At the PET-OMat-S (machine-learned potential) level, the neutral point defect In<sub>i</sub> in In<sub>3</sub>Ga<sub>4</sub>AlN<sub>8</sub> [R3m] (48-atom supercell, referenced to the pure elements) shows a formation energy of 4.7 eV.
According to MACE-MPA-0 (machine-learned potential), BaSrY<sub>2</sub>O<sub>5</sub> [Cm] has a shear modulus (Hill average) of 41.17 GPa, a Young's modulus (Hill average) of 108.2 GPa, a highest zone-centre vibration of the computed cell of 500.0 cm⁻¹, an energy of mixing from Ba2Y2O5 and Sr2Y2O5 in the C2/m structure of 7.649 meV/atom, a Poisson's ratio (Hill average) of 0.315 and a longitudinal speed of sound in a polycrystal of 5.439 km/s.
At the r2SCAN+SOC level, the point defect Pb<sub>Ga</sub> in ScIrGa [Pnma] (1 of 8 replaced) (remark: doubtful: it includes the strain energy of another functional's geometry) shows a substitution energy of 1.6 eV.
According to HSE06 hybrid DFT, GdNbO<sub>4</sub> [I4<sub>1</sub>/a] has a largest spin moment on one atom of 6.946 μB.
According to DFT (PBEsol), CoPtNi2SiGe [Imm2] has a computed band gap of 0.0 eV.
According to HSE06 hybrid DFT, a (100)-oriented surface of Ca<sub>2</sub>SnS<sub>4</sub> [Pbam] (film thickness 10.6 Å) has a computed smallest direct gap of 1.821 eV.
At the DFT (PBEsol) level, the neutral point defect Ag<sub>i</sub> in Ag<sub>4</sub>GaSn [C2/m] (supercell size: 24 atoms) shows a density of states within about 0.4 eV of the Fermi level of 0.275 states/eV per atom.
Experimentally, CuBS2 (I-42d) has an optical gap of 3.61 eV (at an unstated temperature, by diffuse reflectance, on a powder). At the SCAN+rVV10 level, Ti substituting for Cu in CuBS2 [I-42d] (10% Ti) shows a computed widest gap near the Fermi level of 0.952 eV and a computed gap between filled and empty levels of 0.000 eV.
According to DFT (PBEsol), a (110) film of HfAgCuIn (roughly 14 Å in thickness, outermost Ag sites occupied by Li) has a mean distance to the nearest neighbour of 2.750 Å, a height between the outermost atoms of 13.38 Å and a distance from a replaced site to the nearest atom of the rest of the film of 2.804 Å.
According to HSE06 hybrid DFT, the point defect Ca<sub>Nb</sub> in A15 Nb<sub>3</sub>Sn (1 of 24 replaced) has a density of states within about 0.4 eV of the Fermi level of 0.751 states/eV per atom.
According to MS-B86bl, a neutral Au vacancy (site 2 of 3) in Zr4Au3In [P4/mmm] (32-atom cell, from the pure elements) (remark: doubtful: it includes the strain energy of another functional's geometry) has a formation energy of 2.8 eV.
At the optPBE-vdW level, a (001)-oriented surface of WPt<sub>8</sub> [I4/mmm] (film thickness 5.8 Å) shows a density of states within about 0.2 eV of the Fermi level of 1.103 states/eV per atom.